Within r²SCAN, hexagonal Zr-Au-Zn compound ZrAuZn₄ in P6/mmm, no. 191 (+0.8% isotropic strain within the (112̄0) plane) is found to have a unit-cell parameter a of 4.314 angstrom, a lattice constant c of 6.049 angstrom, a volumetric mass density of 9.430 g/cm³, an average distance from each atom to its closest neighbor of 2.617 angstrom, a shortest Zr nearest-neighbour distance of 2.916 angstrom and a longest Zr bond length in the first coordination shell of 3.024 angstrom. Experimentally, Ag2CdSiS4 (Pmn21) has a = 7.957 Å (single crystal, 294 K, single-crystal X-ray diffraction, on the paper's own axes). wurtz-stannite Ag₂CdSiS₄ (+1.6% isotropic strain within the (010) plane) was studied in HSE, where its unit-cell parameter a equals 7.818 angstrom, its b lattice parameter equals 6.956 angstrom, its lattice constant c equals 6.718 angstrom, its volumetric mass density equals 4.404 g/cm³, its average distance from each atom to its closest neighbor equals 2.293 angstrom and its shortest Ag nearest-neighbour distance equals 2.556 angstrom. Within r²SCAN, W2Si3C5 in R3m is found to have a unit-cell parameter a of 3.104 angstrom, a lattice constant c of 40.62 angstrom, a volumetric mass density of 7.526 g/cm³ and an average distance from each atom to its closest neighbor of 1.927 angstrom. Within GGA-PBEsol, rhombohedral MgZrO₃ (magnesium zirconate) in R3c, no. 161 is found to have a unit-cell parameter a of 5.282 angstrom, a lattice constant c of 14.19 angstrom, a volumetric mass density of 4.753 g/cm³ and an average distance from each atom to its closest neighbor of 2.037 angstrom.